First-principles data

L12 TiPd₃, ε_[001] = +0.8%, uniaxial; DFT-PBEsol; theoretical density: 10.51 g/cm^3; mean NN distance: 2.727 Å; minimum first-shell distance around Ti: 2.727 Å; distance from Ti to its farthest first-shell neighbor: 2.742 Å; ⟨ε⊥⟩: -0.273 %
Sr₂ZnN₂ in I4/mmm, #139; DFT-PBE (remark: doubtful); hole effective mass (harmonic mean over directions): 0.801 m_e
Ga₂AlN₃ in I4̄m2, #119, at the lattice parameters of In₂AlN₃; DFT-PBEsol; calculated VBM–CBM gap: 1.04 eV; vs experiment: Ga2AlN3 (alloy, P63mc): band gap 4.09 eV (film, photoluminescence peak)
LiF in Fm-3m; DFT-PBE; V/N: 8.4 A^3/atom; vs experiment: volume 8.17 Å³/atom (diffraction)
wurtzite ZnO in P6₃mc, #186; DFT-PBEsol; elastic stiffness coefficient c33: 216.3 GPa; elastic stiffness coefficient c44: 35.27 GPa; νH: 0.377; longitudinal sound velocity vl (polycrystalline): 5.902 km/s; polycrystalline transverse sound velocity: 2.624 km/s; Debye temperature from elastic constants: 387.3 K; vs experiment: C33 209.5 GPa (hexagonal), C44 44.1 GPa (zincite, single crystal, 298 K), Poisson's ratio 0.36 (polycrystal, 298 K), longitudinal speed of sound 6.4 km/s (300 K), transverse speed of sound 3 km/s, Debye temperature 416 K (wurtzite, extrapolated to 0 K)
CoSi in P2₁3, #198, at the lattice parameters of TcSi; DFT-PBEsol; mean NN distance: 2.307 Å; ⟨dNN⟩ (Co site, 13-fold coordination): 2.712 Å
GaB₂N₂P in P3m1, #156; DFT-PBE; calculated VBM–CBM gap: 0.78 eV
YScGa₂N₄ in P4mm, #99; DFT-PBEsol; V/N: 11.4 A^3/atom